Calculated properties

formula & symmetry & system & method & remark & formation energy [eV/atom] & experimental value \\
\hline
α-quartz silicon(IV) oxide & P3$_1$21 & - & SCAN & doubtful: it includes the strain energy of another functional's geometry & -3.08 & formation enthalpy -217 kcal/mol, or -3.137 eV/atom (α-quartz, 298 K) \\
SiGe$_3$N$_4$O$_2$ & P1 & - & PBE+D3(BJ) & doubtful: it includes the strain energy of another functional's geometry & -0.80 & - \\
Be-Ti-Ni compound BeTiNi$_2$ & P4/mmm & - & revPBE & doubtful: it includes the strain energy of another functional's geometry & -0.37 & - \\
TiPtSi2 & Pmn21 & - & DFT-PBEsol & - & -0.65 & - \\
tantalum sulfide (TaS$_4$) & P4/mcc & - & MS2 & doubtful: it includes the strain energy of another functional's geometry & -0.61 & - \\
MoSSe & Cm & 2D sheet, 1L & PBE+D3(BJ) & - & -0.75 & - \\
Zr2NbC3 & Immm & - & LAK & doubtful: it includes the strain energy of another functional's geometry & -0.84 & - \\
Y$_2$CO & R$\bar{3}$m & - & DFT-PBEsol & - & -1.81 & - \\
ScAlO$_3$ (scandium orthoaluminate) & R3c & - & DFT-PBE & doubtful: it includes the strain energy of another functional's geometry & -3.23 & - \\
tetragonal tungsten monoboride & - & - & DFT-PBE & doubtful: it includes the strain energy of another functional's geometry & -0.38 & formation enthalpy -71.1 kJ/mol (tetragonal, 298 K) \\
hafnium niobium nitride (HfNbN$_2$) & P$\bar{3}$m1 & - & PET-OMat-S (machine-learned potential) & - & -1.41 & - \\
Ba$_3$Pd$_6$P$_3$Sb$_2$As & Cm & - & PET-OMAD-S (machine-learned potential) & - & -0.75 & - \\
indium gallium telluride (In$_3$GaTe$_4$) & I422 & - & PET-OMat-S (machine-learned potential) & - & -0.27 & - \\
scandium aluminum nitride (Sc$_3$Al$_2$N$_5$) & C2/m & - & DFT-r2SCAN & - & -1.77 & - \\
Sn$_2$GeSiO$_8$ & C2/m & - & DFT-r2SCAN & - & -2.05 & - \\
scandium aluminum gallium nitride (Sc$_3$Al$_2$GaN$_6$) & C2/m & - & RPBE & doubtful: it includes the strain energy of another functional's geometry & -1.27 & - \\
Pt$_2$GeSi & P2$_1$/m & - & DFT-PBEsol & - & -0.62 & - \\
Ga2AlN3 & Imm2 & - & MACE-MPA-0 (machine-learned potential) & - & -0.84 & - \\
Gd-Ni compound GdNi$_5$ & P6/mmm & - & MACE-MPA-0 (machine-learned potential) & - & -0.31 & formation enthalpy -165 kJ/mol (powder, direct synthesis calorimetry) \\
corundum-type Ti2O3 & R-3c & - & DFT-PBEsol & - & -3.03 & formation enthalpy -1520.9 kJ/mol (β, 298 K) \\
Al$_5$PAs$_4$ & Cm & - & DFT-PBEsol & - & -0.46 & - \\
ZrO$_2$ (zirconium(IV) oxide) & P4$_2$/nmc & - & SevenNet-0+D3(BJ) (machine-learned potential) & - & -3.41 & ZrO2 (baddeleyite, P21/c): formation enthalpy -258.2 kcal/mol \\
titanium tin selenide (TiSnSe$_4$) & - & 2D sheet & PET-MAD-S 1.6 (machine-learned potential) & - & -0.80 & - \\
Pt-Cu-Al compound PtCuAl$_2$ & P4/mmm & - & DFT-PBE & doubtful: it includes the strain energy of another functional's geometry & -0.60 & - \\